DFT results

N6W5Zr in P-31m, uniaxial [1-100] strain of +1%, laterally clamped; PET-OMAD-S (machine-learned potential); strain energy 1.666 meV per atom; axial stress under uniaxial loading (tensile positive) 5.098 GPa
Al2B3GaN6 in Cm, +0.75% uniaxial deformation along [010]; PBE+D3(BJ); maximum distance from B to its first-shell neighbors 1.563 Å; strain averaged over the two transverse directions -0.082 %
CdO3Zn2 in Cm, uniaxial [100] strain of +2.25%, laterally clamped; DFT (PBE); mean nearest-neighbour distance 2.045 Å; d_min(O–first shell) 1.978 Å; maximum distance from O to its first-shell neighbors 2.243 Å
ordered In0.5Al0.5Sb in R3m; PET-OMat-S (machine-learned potential); frequency of the lowest Γ-point optical mode (negative values denote imaginary frequencies) 36.12 cm⁻¹
NaSb3O9 in P6/mmm, +2% biaxial strain in the (0001) plane, other dimensions held; PET-OMat-S (machine-learned potential); strain energy 12.21 meV per atom; mean in-plane stress (negative in compression) 6.276 GPa
AlB4N5 in Cm; rev-vdW-DF2; calculated band gap 1.94 eV
CsF6SnTl in P3m1; AM05; E_form -2.49 eV per atom
AlGaIn2O6 in Cm; revTPSS; conduction-band effective mass 0.22 mₑ
ordered Sn0.5Ge0.5 in P3m1, -1% equibiaxial strain in (0001); DFT (r2SCAN); volume 28.4 Å3/atom
PbSSeZn in R3m; PET-MAD-S 1.6 (machine-learned potential) (remark: without LO-TO splitting); ω_max(Γ) 293 cm⁻¹
germanium monosulfide, atomically thin sheet, +1% in-plane biaxial strain; DFT (PBE) (remark: doubtful: it relaxed to a cell whose proportions differ from the given one's by over 8%); calculated band gap 1.84 eV
KCu2TaSe4 in Ama2, +2% biaxial strain in the (010) plane, other dimensions held; DFT (PBEsol); strain energy 2.480 meV per atom
WC-type niobium nitride in P-6m2, under an applied pressure of 12 GPa; DFT (PBEsol); N(E) within ~0.2 eV of E_F 0.119 states/eV per atom
AlGa2O6Y in Cm; SevenNet-0 (machine-learned potential) (remark: without LO-TO splitting); ω_max(Γ) 713 cm⁻¹
praseodymium(III) oxide in P-3m1, +1% uniaxial deformation along [0001]; DFT (PBEsol); total magnetic moment per atom 0.80 μB per atom
BaCl2 in P-62m, -1% uniaxial strain along [11-20]; LAK; conduction-band effective mass 0.58 mₑ
Y3GeN3O2 in Fmm2, +0.75% biaxial strain in the (001) plane; HSE06@PBE; calculated E_g^dir 3.761 eV
t-hafnium oxide, under an applied pressure of 9 GPa; DFT-LDA; volume 10.1 Å3/atom; vs experiment: HfO2 (P21/c) at ambient pressure: volume = 11.53 Å³/atom (diffraction)
Ge7Si4Sn3 in R3m, +1.5% biaxial strain in (0001), no Poisson relaxation; GFN1-xTB (tight binding); strain energy 5.158 meV per atom; mean in-plane stress (negative in compression) 2.115 GPa
ordered Si0.625Ge0.375 in P-43m, -0.75% uniaxial deformation along [110]; DFT (r2SCAN) (remark: without LO-TO splitting); ω_max(Γ) 477 cm⁻¹
ordered W0.75Mo0.25Si2 in C2/m, under an applied pressure of 8 GPa; DFT (PBEsol); N(E) within ~0.4 eV of E_F 0.117 states/eV per atom
Ru4Ge3Si in R3, -0.75% biaxial strain in the (0001) plane; HSE06@PBE (remark: doubtful: the k-points may have missed a band edge, or a crossing of bands); calculated E_g^dir 0.416 eV
AuAg in P-6m2; EAM (force field); Debye temperature from elastic constants 199.3 K
beta-gallium selenide in P63/mmc, +1.6% equibiaxial strain in (0001); HSEsol; calculated E_g^dir 1.242 eV; vs experiment: unstrained GaSe (P63/mmc): smallest direct gap = 1.97 eV (powder, diffuse reflectance)
ordered ZnS0.5Se0.5 in R3m; PBE0@PBE; calculated band gap 3.47 eV
CaCr4S8 in R-3m, spin-polarized, FM; DFT (PBEsol); volume 19.8 Å3/atom
ordered KCl0.6Br0.4 in R-3m, +2.4% [0001]/[11-20] shear strain; DFT (PBEsol); mean nearest-neighbour distance 3.134 Å; d_min(Br–first shell) 3.217 Å; maximum distance from Br to its first-shell neighbors 3.279 Å
O9Sn2Sr3Zr in Cmmm, +2% equibiaxial strain in (010); PET-OMAD-S (machine-learned potential); strain energy 9.609 meV per atom; mean in-plane stress (negative in compression) 5.447 GPa
TiPt3SSe7 in P3m1, -2.4% biaxial strain in the (11-20) plane; PBE+D3(BJ); total magnetic moment per atom 0.01 μB per atom
ordered Ga0.75Al0.25As in Cm, +4.5% uniaxial deformation along [001]; DFT (PBEsol); length of lattice vector a 13.38 Å; cell parameter along the b axis 7.960 Å; c lattice constant 10.02 Å; density 4.743 g/cc; mean nearest-neighbour distance 2.464 Å; d_min(Ga–first shell) 2.462 Å
La6ZnSiC2 in P4/mmm; PBE+D3; calculated band gap 0.00 eV
thallium(I) sulfide, atomically thin sheet; HSE06@PBE; conduction band minimum below the vacuum level 3.11 eV